Crystal	Symmetry	Case	Theory	Remark	Result	experiment
RbKZn2Bi2	P-3m1	on the lattice of RbKZn2Sb2	TASK	-	theoretical E_g^dir 0.516 eV	-
rocksalt zinc oxide	-	+0.75% axial strain in the [001] direction	mTASK	-	theoretical E_g^dir 3.722 eV	unstrained ZnO (P63mc): band gap = 3.2 eV (300 K)
LiInS2	P3m1	-	hybrid DFT (HSE06)	-	theoretical E_g^dir 3.532 eV; hole conductivity effective mass (directional harmonic mean) 0.627 m_0	LiInS2 (Pna21): band gap = 3.57 eV (298 K)
SrTaNO2	Ima2	-	hybrid DFT (HSE06)	-	theoretical E_g^dir 1.801 eV	SrTaNO2 (I4/mcm): optical gap = 2.1 eV (powder, diffuse reflectance onset)
wurtz-stannite copper zinc silicon sulfide	-	pressurized to 5 GPa	hybrid DFT (HSE06)	-	theoretical E_g^dir 2.936 eV	Cu2ZnSiS4 (wurtz-stannite, Pmn21) at ambient pressure: smallest direct gap = 3.32 eV (300 K)
LiCuGa2Se4	I-4	under uniaxial strain of +1.5% in the [110] direction, other dimensions fixed	vdW-DF	-	theoretical E_g^dir 0.556 eV	-
alpha-zinc pyrovanadate	C2/c	-1% axial strain in the [001] direction	hybrid DFT (HSE06)	-	theoretical E_g^dir 4.357 eV; elastic strain energy 0.529 meV per atom; uniaxial stress (tension positive) -1.247 GPa	-
Ca3CdO4	Pmmm	-	DD-r2SCANH	-	theoretical E_g^dir 5.404 eV	-
barium aluminum niobate (Ba2AlNbO6)	Fm-3m	under uniaxial strain of +2.4% in the [111] direction, other dimensions fixed	DSH	-	theoretical E_g^dir 5.481 eV	-
Ag2ZnGeTe2Se2	P1	-	mBJ	-	theoretical E_g^dir 0.979 eV	-
BaSrLa4Cd2O10	I422	-	WC	-	theoretical E_g^dir 2.802 eV	-
SrPdBr6	R-3	-	N12	-	theoretical E_g^dir 0.883 eV	-
In6P3AsSb2	P3m1	-	HISS	-	theoretical E_g^dir 0.231 eV	-
CuIn3P2Se2	P-4m2	-	hybrid DFT (HSE06)	-	theoretical E_g^dir 0.866 eV	-
Ca3Cd2Cu2As4	P-3m1	-2.25% biaxial strain in the (11-20) plane	hybrid DFT (HSE06)	-	theoretical E_g^dir 0.993 eV; elastic strain energy 8.759 meV per atom; ⟨σ_∥⟩ (tension positive) -2.956 GPa	-
Cs2SrPb2Se4	C2/m	(001)-plane biaxial strain: -1%	DFT (LDA)	-	theoretical E_g^dir 1.033 eV	-
Ba3In2O6	I4/mmm	(110)-plane biaxial strain: -2%	hybrid DFT (HSE06)	-	theoretical E_g^dir 2.818 eV	-
Al3GaP3As	Pmm2	-	HSE12	-	theoretical E_g^dir 2.458 eV	-
K2Na2OSe	P4mm	(100)-plane biaxial strain: +1.6%	WC	-	theoretical E_g^dir 1.647 eV	-
AgCuMgSiTe4	I-4	constrained to the AgCuCdSiTe4 lattice	hybrid DFT (HSE06)	-	theoretical E_g^dir 1.485 eV	-
ScGa2Al2N5	R3m	(0001)-plane biaxial strain: -0.5%	DFT (PBEsol)	-	theoretical E_g^dir 2.591 eV	-
orthorhombic cadmium metastannate	-	-	LDA+U	-	theoretical E_g^dir 0.884 eV	band gap = 3.0 eV (powder)
Ga2Al3As4Sb	R3m	-	HISS	-	theoretical E_g^dir 1.345 eV	-
LiSrSb	P6_3/mmc	-	hybrid DFT (HSE06)	-	theoretical E_g^dir 1.805 eV; 50th-percentile optical transition energy 3.770 eV	-
RbYSeTe	R3m	-	hybrid DFT (HSE06)	-	theoretical E_g^dir 3.072 eV	-
MgSbO2F	P2_1/m	+1% axial strain in the [001] direction	DFT (LDA)	-	theoretical E_g^dir 3.663 eV	-
AuCl	I41/amd	+1.5% biaxial strain in the (001) plane	DFT (r2SCAN)	-	theoretical E_g^dir 2.176 eV	-
rubidium hexachlorozirconate (Rb2ZrCl6)	R-3	(11-20) in-plane biaxial strain of +3.6%, no out-of-plane cell relaxation	r2SCAN+D3(BJ)	doubtful: a control may not isolate what it is meant to, or may not be quite as described	theoretical E_g^dir 3.998 eV	-
LiMgBi	R-3m	-	MS-PBEl	-	theoretical E_g^dir 0.829 eV	LiMgBi (antifluorite type, F-43m): band gap = 0.4 eV
MgZn3SSe3	P3m1	-	hybrid DFT (HSE06)	-	theoretical E_g^dir 2.738 eV	-
Sr2CdMoO6	I4/m	constrained to the Sr2ZnMoO6 lattice	hybrid DFT (HSE06)	-	theoretical E_g^dir 3.893 eV	-
TiGe3O8	C2/m	constrained to the SnGe3O8 lattice	hybrid DFT (HSE06)	-	theoretical E_g^dir 3.605 eV	-